Calculated properties

SmCo4B4 (P42/n) / GGA-PBE / lattice constant a: 7.009 Å / lattice constant c: 3.798 Å [lab value: a = 7.037, c = 3.824 Å (298 K)]
MnMoN2 (P63/mmc, no. 194) / HSE / net moment: 0.78 μB per atom
Cu3Cl2Br (I4/mmm, no. 139) / GGA-PBEsol / lowest optical phonon at the zone centre (negative if imaginary): -50.59 cm⁻¹ / mean electronic relative permittivity: 7.694 / long-wavelength refractive index (mean over directions): 2.774
ordered SnS0.25Se0.5Te0.25 (Pmmm, no. 47) / DFT-LDA / bulk modulus: 58 GPa
Ag2CuIn (P3m1, no. 156) / DFT-LDA (remark: doubtful: it includes the strain energy of another functional's geometry) / energy of formation: 0.16 eV per atom
BiRuFe2O6 (R3, no. 146), 5 GPa / RPBE (remark: not the ground state) / net moment: 0.68 μB per atom
ordered W0.5Mo0.5Te2, 2D sheet / rev-vdW-DF2 / computed band gap: 1.00 eV
In6Se5S (Cm, no. 8) / DFT-LDA / computed smallest direct gap: 0.196 eV
NbWTa2Ge8 (Pmmm, no. 47) / PET-OMAD-S (machine-learned potential) / shear modulus (Hill average): 109.3 GPa / Young's modulus (Hill average): 265.8 GPa
B3 MgSe / PBEsol+D3(BJ) / bulk modulus: 51 GPa [lab value: MgSe (Fm-3m): bulk modulus 62.8 GPa (powder, energy-dispersive X-ray diffraction under pressure)]
ordered HgSe0.8Te0.2 (I-4m2, no. 119) / Stillinger-Weber (force field) / volume: 29.2 Å³ per atom
NiAuAg2In2 (P3m1) / GGA-PBEsol / computed band gap: 0.00 eV
LaScAl2O6 (P-3m1, no. 164) / r²SCAN / mean electron mass: 2.33 electron masses
ordered W0.5Mo0.5N (Imm2, no. 44), biaxial ε∥ = -1.6%, (010) plane / r²SCAN / volume: 9.9 Å³ per atom
CuAl2 (I4/mmm, no. 139), with the lattice vectors of RuAl2 / GGA-PBEsol (remark: without LO-TO splitting) / top optical phonon: 383 cm⁻¹
Sm3MnGaS7 (P63, no. 173) / GGA-PBE / volume: 21.7 Å³ per atom
face-centered cubic Ir / GGA-PBE / elastic constant C44: 256.2 GPa / Poisson's ratio (Hill average): 0.238 / longitudinal speed of sound in a polycrystal: 5.417 km/s / transverse speed of sound in a polycrystal: 3.176 km/s / elastic Debye temperature: 429.6 K [lab value: C44 256 GPa (single crystal, 300 K), Poisson's ratio 0.26, longitudinal speed of sound 5.38 km/s (298 K), transverse speed of sound 3050 m/s (fcc), Debye temperature 420 K (cubic)]
Heusler MnNi2Si / r²SCAN / volume: 11.4 Å³ per atom
β-Ge3N4 / PET-MAD-S 1.6 (machine-learned potential) / volume: 12.3 Å³ per atom
Ga4AsN3 (P-43m, no. 215) / GGA-PBEsol (remark: without LO-TO splitting) / top optical phonon: 517 cm⁻¹
calcite-type GaBO3 (R-3c), +2.4% biaxial strain in the (0001) plane / GGA-PBEsol / mean electron mass: 0.52 electron masses
Cd2BeSeTe2 (P3m1, no. 156) / PET-OMat-S+D3(BJ) (machine-learned potential) / lowest optical phonon at the zone centre (negative if imaginary): 17.49 cm⁻¹
AgInSn (Cm) / DFT-LDA / volume: 23.3 Å³ per atom
ordered Zr0.25Ti0.75O2 (P-4m2, no. 115), uniaxial strain ε = -0.75% along [110] / GFN1-xTB (tight binding) / energy relative to the unstrained cell: 0.278 meV/atom / uniaxial stress, positive in tension: -1.097 GPa
ordered CdSe0.5Te0.5 (R3m, no. 160) / GGA-PBE (remark: without LO-TO splitting) / top optical phonon: 164 cm⁻¹
Sb2WSe6 (Aea2, no. 41) / r2SCAN+rVV10 (remark: doubtful: the gap is so narrow that the bands may be crossed or inverted) / computed smallest direct gap: 0.152 eV
CdSnSe2 (P4mm, no. 99) / r2SCAN+rVV10 / density of states within about 0.2 eV of the Fermi level: 0.149 states/eV per atom
Au2ClBr (Amm2) / PET-OMAD-S (machine-learned potential) / volume: 20.8 Å³ per atom
Li2CoMn3O8 (R3m, no. 160), biaxial ε∥ = -0.5%, (0001) plane / SevenNet-0 (machine-learned potential) / energy relative to the unstrained cell: 0.372 meV/atom / mean in-plane stress, positive in tension: -1.173 GPa
Ga4Te2SeS (P3m1), -2.4% uniaxial strain along [11-20] / PBE+D3(BJ) / lattice constant a: 3.890 Å / lattice constant c: 32.39 Å / density: 5.122 g/cm³ / mean distance to the nearest neighbour: 2.489 Å / shortest distance from S to its first shell of neighbours: 2.421 Å / longest distance from S to its first shell of neighbours: 2.448 Å
HfSi3C4 (P3m1, no. 156) / GGA-PBE / density: 5.420 g/cm³ / mean distance to the nearest neighbour: 1.936 Å / lattice constant a: 3.200 Å / lattice constant c: 10.73 Å / mean distance from the Hf site to its 4 nearest neighbours: 2.125 Å
BaFe2P2 (I4/mmm), at 5 GPa / GGA-PBEsol / lattice constant a: 3.751 Å / lattice constant c: 11.80 Å / density: 6.219 g/cm³ / mean distance to the nearest neighbour: 2.386 Å / shortest distance from Ba to its first shell of neighbours: 3.236 Å / longest distance from Ba to its first shell of neighbours: 4.047 Å [lab value: BaFe2P2 (I4/mmm) at ambient pressure: a = 3.844 Å (single crystal, single-crystal X-ray diffraction)]